formula & symmetry & system & functional & remark & result & lab value \\
\hline
tantalum molybdenum ruthenium silicide (Ta2MoRu3Si3) & Amm2, no. 38 & - & PET-OMAD-S (machine-learned potential) & - & lowest optical phonon at the zone centre (negative if imaginary) 92.73 cm⁻¹ & - \\
W3MoO12 & I4mm & -0.8% uniaxial strain along [001] & r²SCAN & - & volume 14.0 Å³ per atom & - \\
silver tin phosphide (Ag3SnP7) & P21/m, no. 11 & under biaxial strain of +3% in the (001) plane & HSE06@PBE & - & computed band gap 1.28 eV & - \\
tantalum niobium sulfide (TaNbS5) & Amm2, no. 38 & - & PBEsol & - & density of states within about 0.2 eV of the Fermi level 0.556 states/eV per atom & - \\
NdRuO3 & Pm-3m & - & TPSS & - & magnetic moment 0.40 μB per atom & - \\
Ag5CuSn2 & Pm & -1.5% uniaxial strain along [001] & LDA & - & density of states within about 0.2 eV of the Fermi level 0.269 states/eV per atom; energy relative to the unstrained cell 0.843 meV/atom; uniaxial stress, positive in tension -0.873 GPa & - \\
iridium cobalt palladium silicide (Ir2CoPdSi8) & R-3m, no. 166 & - & MACE-MPA-0 (machine-learned potential) & - & elastic constant C44 37.00 GPa & - \\
ordered Ca0.5Sr0.5SnSe3 & Imm2, no. 44 & - & PBEsol & - & volume 27.5 Å³ per atom & - \\
Rb2K2PCl & R-3m, no. 166 & - & PET-OMat-S (machine-learned potential) & - & volume 43.4 Å³ per atom & - \\
Sn3S2Se4 & P-3m1, no. 164 & ordered P-3m1 structure with 17% unlike-atom pairs & HSE06 & doubtful: it includes the strain energy of another functional's geometry & energy relative to the P3m1 order -1.655 meV/atom & - \\
cristobalite-type BPO4 & - & under biaxial strain of +1.5% in the (001) plane & MACE-MPA-0+D3(BJ) (machine-learned potential) & - & energy relative to the unstrained cell 1.041 meV/atom; mean in-plane stress, positive in tension 1.054 GPa & - \\
fluorite-type CoSi2 & - & +2.4% biaxial strain parallel to (001), zero out-of-plane strain & GFN1-xTB (tight binding) & without LO-TO splitting & highest zone-center phonon 297 cm⁻¹ & - \\
Sr2AlNbO6 & P4/mmm & -1.6% biaxial strain in the (001) plane & PBE0@PBE & - & computed smallest direct gap 3.818 eV & - \\
antiperovskite CdCNi3 & - & - & MACE-MPA-0 (machine-learned potential) & without LO-TO splitting & highest zone-center phonon 438 cm⁻¹ & - \\
V-Pt-Ni compound VPtNi & Pmmm, no. 47 & under biaxial strain of -3% in the (001) plane & PBEsol & - & volume 12.2 Å³ per atom & - \\
ordered In1.5Al1.5N2P & P3m1, no. 156 & - & r²SCAN & - & lattice constant a 3.522 Å; lattice constant c 17.84 Å; density 4.709 g/cm³; mean distance to the nearest neighbour 2.115 Å; shortest distance from P to its first shell of neighbours 2.263 Å; longest distance from P to its first shell of neighbours 2.418 Å & - \\
ordered SnS0.5Se0.25Te0.25 & Pm, no. 6 & - & rev-vdW-DF2 & - & lattice constant a 4.569 Å; lattice constant b 4.168 Å; lattice constant c 23.22 Å; density 5.601 g/cm³; mean distance to the nearest neighbour 2.728 Å; β of the conventional cell 90.50 ° & - \\
ordered In0.5Ga0.5S0.5Se0.5 & R3m, no. 160 & - & PBE+D3(BJ) & - & lattice constant a 3.802 Å; lattice constant c 24.18 Å; density 4.863 g/cm³; mean distance to the nearest neighbour 2.510 Å & - \\
W2In2BC & Amm2, no. 38 & - & LAK & - & density of states within about 0.2 eV of the Fermi level 0.396 states/eV per atom & - \\
ordered In0.5Ga0.5Se & R3m, no. 160 & - & PBE+D3(BJ) & - & elastic constant C13 12.71 GPa; elastic constant C33 35.70 GPa; elastic constant C44 10.49 GPa & - \\
cesium manganese phosphide (CsMnP) & P4/nmm, no. 129 & nonmagnetic calculation & PBEsol & - & lattice constant a 3.891 Å; lattice constant c 11.88 Å; density 4.040 g/cm³; mean distance to the nearest neighbour 2.632 Å & CsMnP (P4/nmm): a = 4.304 Å (295 K, neutron powder diffraction) \\
ordered Sn0.5Si3Ge1.5C2 & R3m, no. 160 & - & MACE-MPA-0 (machine-learned potential) & without LO-TO splitting & highest zone-center phonon 803 cm⁻¹ & - \\
γ-Y2Si2O7 & P21/c, no. 14 & - & PBEsol & - & energy relative to the C2/m structure 2.13 meV/atom & - \\
Ti3W3Sb2 & R32 & - & PET-MAD-S 1.6 (machine-learned potential) & - & elastic constant C44 105.2 GPa & - \\
Fe-Co-Pt-Ni compound FeCoPtNi & Pmmm, no. 47 & under biaxial strain of +1.2% in the (010) plane & PBEsol & - & magnetic moment 1.39 μB per atom & unstrained FeCoPtNi (alloy, Fm-3m): saturation moment per atom 1.452 μB (50 K, isothermal magnetization) \\
2H-SiC & P63mc, no. 186 & +2.25% [0001]/[1-100] shear strain & HSE06@PBE & - & computed band gap 3.16 eV & unstrained SiC (2H, P63mc): band gap 3.33 eV \\
WMoSe4 & - & sheet, +1.5% uniaxial strain in its plane, at right angles to a shortest lattice vector & PBEsol & - & lattice constant a 3.262 Å; lattice constant b 5.752 Å; mean distance to the nearest neighbour 2.521 Å; height between the outermost atoms 3.325 Å; shortest distance from Se to its first shell of neighbours 2.519 Å; longest distance from Se to its first shell of neighbours 2.535 Å & - \\
tetragonal PbTiO3 & P4mm & -1% biaxial strain in the (001) plane & PBE & - & volume 14.0 Å³ per atom & unstrained PbTiO3 (P4mm): volume 12.67 Å³/atom (158 K, diffraction) \\
Ni-Cu compound Ni2Cu & I4/mmm, no. 139 & - & LDA & doubtful: it includes the strain energy of another functional's geometry & formation energy 0.59 eV per atom & - \\
La-Cu compound LaCu & Pm-3m, no. 221 & - & PET-OMAD-S (machine-learned potential) & - & shear modulus (Hill average) 14.03 GPa; Young's modulus (Hill average) 39.18 GPa; elastic constant C11 75.32 GPa; elastic constant C12 56.52 GPa; elastic constant C44 18.36 GPa; Poisson's ratio (Hill average) 0.396 & - \\
NaLiNb2Se6 & R32 & - & PW91 & doubtful & density of states within about 0.2 eV of the Fermi level 0.210 states/eV per atom & - \\
Pb2ZrGeN4 & Cm, no. 8 & at 10 GPa & PBEsol & - & hole mass (harmonic mean over directions) 0.653 m_e & - \\